Within revM11, Ga2Sr3P4 in #15 is found to have a theoretical largest gap near E_F of 5.996 eV and a theoretical occupied-unoccupied gap of 5.996 eV.

Within HSE06 hybrid DFT, CaSbO4 in #2 is found to have a theoretical largest gap near E_F of 4.538 eV and a theoretical occupied-unoccupied gap of 4.538 eV.

Measurements on ZnCu2SiTe4 (I-42m) find a band gap of 1.47 eV (stannite, 300 K, direct). stannite ZnCu2SiTe4 in #121 was studied in HSE06 hybrid DFT, where its theoretical largest gap near E_F equals 1.089 eV and its theoretical occupied-unoccupied gap equals 1.089 eV.

Within HSE06 hybrid DFT, a neutral arsenic antisite on the gallium site (AsGa) (site 4 of 4) in Al3Ga4P2As5 in #8 (42-atom host supercell) is found to have a theoretical largest gap near E_F of 0.889 eV and a theoretical occupied-unoccupied gap of 0.889 eV.

Experiment gives AgBr (Fm-3m) a band gap of 2.5 eV (powder, UV-vis diffuse reflectance). Within HSE06 hybrid DFT, rock salt silver(I) bromide in #225 is found to have a theoretical largest gap near E_F of 2.039 eV and a theoretical occupied-unoccupied gap of 2.039 eV.

A neutral Mg vacancy (site 2 of 2) in Mg2CdHgTe4 in I-4 (32-atom cell) was studied in vdW-DF-cx, where its theoretical largest gap near E_F equals 1.235 eV and its theoretical occupied-unoccupied gap equals 0.000 eV.

Experiment gives undoped BN (3-layer polytype, R3m) an optical gap of 5.95 eV (8 K, micro-photoluminescence). Within rVV10, a neutral H interstitial in r-BN in R3m (50-atom cell) is found to have a theoretical largest gap near E_F of 3.328 eV and a theoretical occupied-unoccupied gap of 0.000 eV.

ZnHg5S6 in #156 was studied in HSE06 hybrid DFT, where its theoretical largest gap near E_F equals 0.634 eV and its theoretical occupied-unoccupied gap equals 0.634 eV.